orthorhombic Cu2CdGeSe4: calculated and measured properties

Density
- lab: 5.686 g/cm³ (wurtz-stannite, 300 K, X-ray)
- lab: 5.638 g/cm³ (β, orthorhombic)
- calculated, DFT (r2SCAN): 5.64 g/cm³
- calculated, r²SCAN+rVV10: 5.73 g/cm³
- calculated, hybrid DFT (HSE06): 5.564 g/cm³

Band gap
- lab: 1.27 eV (powder, external quantum efficiency edge)
- lab: 1.2 eV (wurtz-stannite, 300 K, direct)
- calculated, DFT (PBEsol): 0.00 eV
- calculated, DFT (r2SCAN): 0.21 eV
- calculated, HISS: 1.45 eV
- calculated, r²SCAN+rVV10: 0.23 eV
- calculated, DFT (LDA): 0.00 eV
- calculated, PBEsol+D3(BJ): 0.00 eV
- calculated, SOGGA: 0.00 eV
- calculated, hybrid DFT (HSE06): 0.94 eV
- calculated, DD-r²SCANH with spin-orbit coupling: 0.71 eV

Highest zone-center phonon (calculated without LO-TO splitting)
- lab: 277 cm⁻¹ (powder, 295 K, micro-Raman)
- calculated, DFT (r2SCAN): 269 cm⁻¹